First-principles data

Calculations on A15 Nb3Ge (Pm-3n) with MS-B86bl yield an E_form of -0.34 eV per atom. Calculations on the Ta-Nb-Ga-Pt compound Ta3Nb3GaPt (R-3) (superlattice, 2/2 stacking) with vdW-DF-cx (remark: doubtful: it includes the strain energy of another functional's geometry) yield an E_form of -0.28 eV per atom. With DFT-LDA, we obtain for the Ti-Co-Ir-Pt compound Ti2Co4IrPt (P4/mmm) (superlattice, 1/1 stacking) an E_form of -0.55 eV per atom. With PET-OMat-S (machine-learned potential), we obtain for RbKAuP (Ama2) an E_form of -0.49 eV per atom. With r2SCAN meta-GGA, we obtain for BiCd2Cs2Sb (P4mm) an E_form of -0.48 eV per atom. Calculations on the barium palladium ruthenium germanide BaPdRuGe2 (I-4m2) with rSCAN yield an E_form of -0.62 eV per atom. Calculations on the silver oxide AgO (C2/m) with RPA@r2SCAN yield an E_form of -0.02 eV per atom. Measurements on AgO (P21/c) find a formation enthalpy of -12 kJ/mol, or -0.063 eV per atom (at 298 K). Calculations on the Hf-Pd-Ru-Cu compound HfPdRuCu (P4/mmm) (superlattice, 1/1 stacking) with r2SCAN+rVV10 (remark: doubtful: it includes the strain energy of another functional's geometry) yield an E_form of -0.52 eV per atom.